ThCr2B6 [Immm], -1% uniaxial strain along [001] / SevenNet-l3i5 (machine-learned potential) / E_strain: 1.033 meV per atom / tension-positive uniaxial stress: -3.463 GPa
orthorhombic NbZrHf2O8 [Amm2], shear strain of +4.5% between the [001] and [010] directions / LDA / E_strain: 2.859 meV per atom / shearing stress (τ): 1.931 GPa
BaSrTi2O6 [Pmm2] / PBE / density ρ: 5.402 g/cm3 / avg. NN distance rNN: 2.079 angstrom / length of lattice vector a: 3.962 angstrom / unit-cell edge length b: 7.922 angstrom / c-axis length: 4.080 angstrom / average nearest-neighbor distance at the 4-coordinate Sr site: 2.700 angstrom
layered perovskite MoSr2O4 / PET-OMat-S (machine-learned potential) / atomic volume: 14.9 Å³ per atom
2H-GaSb / LDA / atomic volume: 27.6 Å³ per atom
CdZnSe2 [P3m1] / Stillinger-Weber (force field) / atomic volume: 25.1 Å³ per atom
monoclinic FeNa4O3 [Cc], under uniaxial strain of +2% in the [001] direction, other dimensions fixed / PET-OMat-S (machine-learned potential) / E_strain: 1.324 meV per atom / tension-positive uniaxial stress: 1.333 GPa
tetragonal FeEr2BaO5 [I4/mcm] / PBE+U / atomic volume: 13.8 Å³ per atom
rhombohedral Ge2Si3 [R-3m] / PET-OMat-S (machine-learned potential) / atomic volume: 21.6 Å³ per atom
t-ZrO2, +1% [110] uniaxial strain / LDA / me*: 0.75 m_0
orthorhombic AuK2As [Cmcm], biaxially strained by -1% in the (001) plane / PBEsol / atomic volume: 28.5 Å³ per atom
trigonal In2BP2As [P3m1] / MACE-MPA-0 (machine-learned potential) (remark: without LO-TO splitting) / highest phonon wavenumber at q = 0 (without LO–TO splitting): 612 1/cm
monoclinic W2ZnMgO8 [P2], -0.5% [001] uniaxial strain / PBEsol / mh* (harmonic average over directions): 2.314 m_0 / E_strain: 0.211 meV per atom / tension-positive uniaxial stress: -1.057 GPa
orthorhombic NiPtCoRu [Pmmm] / PBEsol / atomic volume: 12.4 Å³ per atom
orthorhombic WNb2CN2 [Imm2] / PBE / formation energy per atom: -0.76 eV atom⁻¹
VS2, 2D form, uniaxial ε = +0.75% along the shortest lattice translation / PBEsol / total magnetic moment per atom: 0.27 Bohr magnetons per atom
tetragonal Li3Au [P4/mmm] / PBE (remark: doubtful) / electronic density of states near the Fermi level (within about 0.2 eV): 0.338 states/eV per atom / Fermi velocity averaged over the Fermi surface: 8.311 10⁵ m/s
tetragonal ZnO [P42/mnm] / HSE06@PBE / computed energy band gap: 2.67 eV; vs lab value: ZnO (phase not stated): band gap = 3.2 eV (near room temperature)
NbCrN2 [P4/mmm], +1.5% uniaxial strain along [100] / r2SCAN / total magnetic moment per atom: 0.64 Bohr magnetons per atom
rhombohedral AlGaSe3 [R32] / LDA (remark: without LO-TO splitting) / highest phonon wavenumber at q = 0 (without LO–TO splitting): 312 1/cm
orthorhombic Ni10GdSi2 [Immm] / PBE+U / total magnetic moment per atom: 0.52 Bohr magnetons per atom
hexagonal NbPBr [P-6m2], biaxially strained by -1.5% in the (0001) plane / PBE+D3(BJ) / atomic volume: 18.9 Å³ per atom
trigonal Mg2EuSb2 [P-3m1] / r2SCAN / total magnetic moment per atom: 1.40 Bohr magnetons per atom; vs lab value: saturation moment per atom = 1.4 μB (trigonal CaAl2Si2-type, single crystal, in a saturating field, 1.8 K, isothermal magnetization up to 5.5 T)
monoclinic GaSc6YN8 [Pm] / AM05 (remark: doubtful: it includes the strain energy of another functional's geometry) / formation energy per atom: -1.88 eV atom⁻¹